Task: estimate the DFT-PBE result for rocksalt ScN (space group Fm-3m, #225).
Answer: volume 11.5 Å³/atom
As measured, it has a volume of 10.94 Å³/atom (diffraction).